tetragonal HfCu in P4/nmm, no spin
functional: r2SCAN+rVV10
crystallographic density D_x: 12.19 g/cc
E_coh per atom: 5.56 eV/atom
DOS at E_F: 0.538 per eV per atom

cubic Ta3In in Pm-3n
functional: r2SCAN
crystallographic density D_x: 14.69 g/cc
ΔE vs. competing phases: 82 meV per atom
E_coh per atom: 6.49 eV/atom
DOS at E_F: 1.60 per eV per atom

monoclinic Mn2TiSe4 in Cm
functional: r2SCAN
magnetic moment per atom: 0.00 μB per atom

monoclinic SnSe3 in P21/m
functional: HSE06
calculated band gap: 0.00 eV

CuGaOS in P21/c
functional: r2SCAN
V/N: 16.8 Å³/atom

rhombohedral MgMnF6 in R-3
functional: r2SCAN+U
bulk modulus K: 32 GPa

hexagonal Nd5Ge3C in P63/mcm
functional: r2SCAN
formation enthalpy: -0.73 eV/atom

β-beryllium nitride
functional: HSE06
calculated band gap: 4.65 eV
experiment: Be3N2 (Ia-3): band gap 3.8 eV (film, ellipsometry)

Ir2B3 in P63/mmc, (10-13) surface
functional: r2SCAN
surface energy γ: 1.83 J m⁻²

ilmenite-type MgGeO3 in R-3
functional: an optimally tuned hybrid with spin-orbit coupling
calculated band gap: 6.74 eV
experiment: MgGeO3 (Pbca): optical gap 5.68 eV (polycrystal, 295 K, diffuse reflectance)

triclinic Ca3MgFe2(CO3)6 in P-1
functional: r2SCAN+U
V/N: 10.9 Å³/atom

HfRuGe in P-62m
functional: r2SCAN
crystallographic density D_x: 12.04 g/cc
ΔE vs. competing phases: 20 meV per atom
E_coh per atom: 6.31 eV/atom
DOS at E_F: 0.36 per eV per atom

orthorhombic La2WN3 in Immm
functional: r2SCAN
crystallographic density D_x: 8.77 g/cc
ΔE vs. competing phases: 55 meV per atom
E_coh per atom: 6.33 eV/atom
DOS at E_F: 0.38 per eV per atom

AgZn2Al in R-3m, (10-14) surface
functional: r2SCAN
remark: on (10−14), N nearest to Al, H to Zn
r2SCAN activation energy for dissociation of adsorbed NH3: 1.41 eV
energy barrier for dissociating gaseous NH3 on the surface (r²SCAN): 0.77 eV
r2SCAN transition-state energy for NH3 dissociation: 0.774 eV

monoclinic Ba3RuO6 in P21/c
functional: r2SCAN+rVV10
magnetic moment per atom: 0.00 μB per atom

tetragonal CaZnSi2P4 in I-4
functional: r2SCAN
high-frequency dielectric constant ε_∞ (r2SCAN): 9.27